Within r2SCAN+rVV10, the SnSb<sub>2</sub>Te<sub>4</sub>(0001) surface (R-3m, No. 166) is found to have a surface energy of 0.2 J/m2. Within DFT (r2SCAN), rock-salt thorium monocarbide (Fm-3m, No. 225) is found to have a shear modulus of 78 GPa and a Young's modulus of 198 GPa. spinel zinc manganite was studied in r2SCAN+U, where its volume equals 11 Å³/atom. Experiment gives it a volume of 10.80 Å³/atom (diffraction). Mn2Rh (Cmcm) was studied in DFT (r2SCAN), where its density equals 8.42 g/cm³, its energy above competing phases equals -29 meV/atom, its cohesive energy equals 4.35 eV/atom and its states at Fermi level equals 0.45 per eV per atom. Within diffusion Monte Carlo on cohesion (with LDA's fixed nodes, against r2SCAN+rVV10), orthorhombic lithium magnesium nitride is found to have a correction by diffusion Monte Carlo to the cohesive energy of -0.14 eV per atom. tetrapalladium sulfide (P-42<sub>1</sub>c, No. 114) was studied in PBEsol+DMFT at 600 K with a fixed double counting, where its magnetic ions' share of the states at the poorer edge of the gap by DMFT, taken as 0 if there is no gap or a wide band sets it equals 0.00 %. SiPN<sub>3</sub> (Pmn2<sub>1</sub>, No. 31) was studied in r2SCAN+rVV10, where its energy of formation equals -0.8 eV/atom. Within derived from the RPA on the spins' coupling (on r2SCAN+U's orbitals), MoCaO<sub>3</sub> (Pnma, No. 62) is found to have a lead of the best antiparallel order over parallel spins by the RPA of 81 meV per magnetic atom. triclinic hilgardite (Ca<sub>2</sub>B<sub>5</sub>O<sub>9</sub>Cl·H<sub>2</sub>O) (P1, No. 1) was studied in hybrid DFT (HSE06), where its computed least direct gap equals 7.07 eV. Mn7Co (Im-3m) was studied in DFT (r2SCAN), where its volume equals 14 Å³/atom. the Sn<sub>2</sub>Pd<sub>5</sub>Mn<sub>3</sub>(10-11) surface (R-3m, No. 166) was studied in DFT (r2SCAN), where its surface energy equals 1.4 J/m2. The (110) surface of Y12MgCo5 (Immm) was studied in DFT (r2SCAN), where its work function equals 3.3 eV. Within r2SCAN+rVV10, the InCs<sub>4</sub>I<sub>5</sub>(1 2 1) surface (P4, No. 75) is found to have a surface energy of 0.2 J/m2. Within the RPA on formation and cohesion (on r2SCAN's orbitals), ilmenite NaSbO3 (R-3) is found to have a formation energy by the RPA of -1.82 eV per atom and a cohesive energy by the RPA of 4.04 eV per atom. the RhY<sub>3</sub>(0 1 0) surface (Pnma, No. 62) was studied in DFT (r2SCAN), where its surface energy equals 1.0 J/m2. AlNi<sub>3</sub>O<sub>6</sub> (P-3m1, No. 164) was studied in DFT (r2SCAN) (remark: the magnetic order is undecided), where its net moment equals 0.3 μB/atom. Within PBEsol+DMFT at 600 K with a fixed double counting, paramagnetic, FeMn (Pmma, No. 51) is found to have a paramagnet's gap by DMFT of 0.0 eV, a largest instantaneous local moment along one axis by DMFT of 3.48 μB and a paramagnet's largest lasting local moment along one axis by DMFT of 3.22 μB. Within DFT (HSE06), γ-copper pyrovanadate is found to have a band gap of the HSE06 run from which G0W0 starts of 3.44 eV. O3-NaScO2 (R-3m) was studied in r2SCAN+rVV10, where its energy of formation equals -3.2 eV/atom. Within r2SCAN+rVV10, the SnKS<sub>3</sub>(0 1 0) surface (P-1, No. 2) is found to have an ionization energy of 5.0 eV. the Al<sub>2</sub>Nb<sub>3</sub>(3 1 0) surface (P4/mbm, No. 127) was studied in DFT (r2SCAN), where its surface energy equals 2.4 J/m2. Within revTPSS, Mn3GeC (R-3m) is found to have a computed band gap of 0.0 eV. InGa2AlO6 (P-1) was studied in DFT (r2SCAN), where its shear modulus equals 75 GPa and its Young's modulus equals 196 GPa. Within hybrid DFT (HSE06), ramsdellite titanium dioxide is found to have a computed band gap of 4.1 eV. Measurements on TiO2 (phase not stated) find a band gap of 3.03 eV (300 K). half-Heusler PbPdZr (F-43m, No. 216) was studied in DFT (r2SCAN), where its relative energy of the ZrBeSi-type form equals 169 meV per atom. Within DFT (r2SCAN), Sc<sub>4</sub>SiS<sub>3</sub> (I4/mmm, No. 139) is found to have a bulk modulus of 97 GPa. Pd<sub>7</sub>Ca (Fm-3m, No. 225) was studied in DFT (r2SCAN), where its energy of formation equals -0.3 eV/atom. zircon gadolinium vanadate was studied in DFT (r2SCAN), where its largest atomic moment equals 6.88 μB, its magnetisation equals 0.00 T and its lead of parallel spins over the best other order equals -1 meV per magnetic atom. potassium ferrite (Immm, No. 71) was studied in r2SCAN+U, where its shear modulus equals 15 GPa and its Young's modulus equals 40 GPa. Within the RPA on formation and cohesion (on r2SCAN's orbitals), Sr<sub>2</sub>O<sub>2</sub>F<sub>2</sub> (C2/m, No. 12) is found to have a cohesive energy by the RPA of 4.73 eV per atom and a formation energy by the RPA of -3.16 eV per atom. Within r2SCAN+rVV10, 1T-vanadium disulfide (P-3m1, No. 164) is found to have an exfoliation energy of 23.7 meV/Å². Dy3S4 (I-43d) was studied in DFT (r2SCAN), where its energy of formation equals -2.3 eV/atom.